First-principles data

## Zn3HgCd2S6 (P3m1, No. 156)
DFT-HSE06 results
computed widest band gap in the vicinity of the Fermi level: 1.886 eV
computed occupied-unoccupied gap: 1.886 eV

## Au3K3As2 (R-3m, No. 166), neutral antisite K on the Au sublattice (K_Au), 32-atom host supercell
DFT-HSE06 results
computed widest band gap in the vicinity of the Fermi level: 0.699 eV
computed occupied-unoccupied gap: 0.699 eV

## CsBiO2 (C2/c), neutral Cu interstitial, 32-atom cell
DFT-r2SCAN results
remark: doubtful
computed widest band gap in the vicinity of the Fermi level: 1.019 eV

## Ga2Sc2GeO8 (C2/m, No. 12), neutral O vacancy (V_O) (next to 3 Ga and 1 Sc), 26-atom host supercell
M08-HX results
computed widest band gap in the vicinity of the Fermi level: 6.027 eV
computed occupied-unoccupied gap: 6.027 eV

## K2SiAs2 (Ibam, No. 72), neutral Si vacancy (V_Si), 30-atom host supercell
DD-RSH-CAM results
computed widest band gap in the vicinity of the Fermi level: 1.378 eV
computed occupied-unoccupied gap: 1.378 eV

## PdK2O2 (Cmc21, No. 36)
HSE12 results
computed widest band gap in the vicinity of the Fermi level: 3.887 eV
computed occupied-unoccupied gap: 3.887 eV

## silver thiophosphate (Pmn21, No. 31), substitutional I on the S site (I_S) (site 2 of 3), substitution level 1/16
r²SCAN+rVV10 results
remark: doubtful
computed widest band gap in the vicinity of the Fermi level: 0.431 eV
experimental value: undoped Ag3PS4 (Pmn21): band gap 2.43 eV (powder, diffuse reflectance)

## SrCF (C2/m, No. 12), substitutional B on the C site (B_C), substitution level 1/8
DD-r²SCANH results
computed widest band gap in the vicinity of the Fermi level: 4.462 eV
computed occupied-unoccupied gap: 4.462 eV
net magnetic moment of the simulation cell (spin only): 1 μ_B
largest local magnetic moment (spin contribution): 0.208 μ_B

## TiBi2SrO6 (R3, No. 146)
r²SCAN+D3(BJ) results
computed widest band gap in the vicinity of the Fermi level: 3.197 eV
computed occupied-unoccupied gap: 3.197 eV

## silica (P1, No. 1), neutral O vacancy (V_O) (site 2 of 8), 24-atom host supercell
GW (G₀W₀@r²SCAN) results
computed widest band gap in the vicinity of the Fermi level: 8.131 eV
computed occupied-unoccupied gap: 8.131 eV
experimental value: undoped SiO2 (phase not stated): band gap 9.0 eV (indirect)

## ordered CdS0.8Te0.2 (I-4m2, No. 119)
DFT-PBEsol results
computed widest band gap in the vicinity of the Fermi level: 0.436 eV
computed occupied-unoccupied gap: 0.436 eV
experimental value: CdS0.8Te0.2 (alloy): optical gap 2.0 eV (film, direct allowed transition, Tauc plot)

## MgCdHg2Se4 (I-42m), Bi substituting for Hg, 25% Bi
DFT (LDA) results
computed widest band gap in the vicinity of the Fermi level: 0.348 eV
computed occupied-unoccupied gap: 0.000 eV

## Zn4HgS4Se (Cm, No. 8), neutral Zn vacancy (V_Zn) (site 4 of 4), 30-atom host supercell
DFT-PBEsol results
remark: doubtful: the moment doesn't fit the electron count, so bands are partly filled on this k-mesh
computed widest band gap in the vicinity of the Fermi level: 0.937 eV
computed occupied-unoccupied gap: 0.000 eV

## MoWS3Se (P-3m1, No. 164)
TASK results
computed widest band gap in the vicinity of the Fermi level: 0.863 eV
computed occupied-unoccupied gap: 0.863 eV

## Cd4STe3 (Pmm2)
DFT-r2SCAN results
computed widest band gap in the vicinity of the Fermi level: 0.935 eV
computed occupied-unoccupied gap: 0.935 eV

## ferroelectric lithium niobate, neutral Nb vacancy (V_Nb), 40-atom host supercell
DFT-r2SCAN results
computed widest band gap in the vicinity of the Fermi level: 1.710 eV
computed occupied-unoccupied gap: 0.000 eV
experimental value: undoped LiNbO3 (trigonal, R3c): band gap 4.0 eV

## K2Sb2SeTe3 (P1, No. 1)
DFT-HSE06 results
computed widest band gap in the vicinity of the Fermi level: 1.341 eV
computed occupied-unoccupied gap: 1.341 eV

## angelellite (Fe4As2O11) (P-1, No. 2), substitutional Mn on the Fe site (Mn_Fe) (site 2 of 2), substitution level 1/8
GW (G₀W₀@r²SCAN) results
remark: not the ground state
computed widest band gap in the vicinity of the Fermi level: 2.524 eV
computed occupied-unoccupied gap: 2.524 eV

## AlCo2Ta2Sb (I-42d, No. 122)
r²SCAN+rVV10 results
computed widest band gap in the vicinity of the Fermi level: 1.107 eV
computed occupied-unoccupied gap: 1.107 eV

## Bi3SbO7 (P-1, No. 2), substitutional Cd on the Bi site (Cd_Bi) (6-fold site), substitution level 1/12
DFT-HSE06 results
computed widest band gap in the vicinity of the Fermi level: 2.513 eV
computed occupied-unoccupied gap: 0.989 eV
net magnetic moment of the simulation cell (spin only): 1 μ_B
largest local magnetic moment (spin contribution): 0.165 μ_B
experimental value: undoped Bi3SbO7 (P-1): band gap 2.71 eV (powder, UV-vis diffuse reflectance)

## ordered Cs1.5Rb0.5S (P-4m2, No. 115), neutral S vacancy (V_S), 24-atom host supercell
DD-PBE0 results
computed widest band gap in the vicinity of the Fermi level: 2.245 eV
computed occupied-unoccupied gap: 1.522 eV

## Cu2BeSiS4 (I-42m, No. 121)
optB86b-vdW results
computed widest band gap in the vicinity of the Fermi level: 1.616 eV
computed occupied-unoccupied gap: 1.616 eV

## SnMnCa2Se4 (P2/m, No. 10), neutral Se vacancy (V_Se) (next to 3 Ca, 1 Mn and 2 Sn), 32-atom host supercell
r²SCANh results
computed widest band gap in the vicinity of the Fermi level: 1.099 eV
computed occupied-unoccupied gap: 1.099 eV
net magnetic moment of the simulation cell (spin only): 20 μ_B
largest local magnetic moment (spin contribution): 4.684 μ_B

## silver ditungstate (P-1, No. 2), substitutional vanadium on the W site (5-fold site), substitution level 1/8
DFT-HSE06 results
computed widest band gap in the vicinity of the Fermi level: 3.064 eV
computed occupied-unoccupied gap: 0.000 eV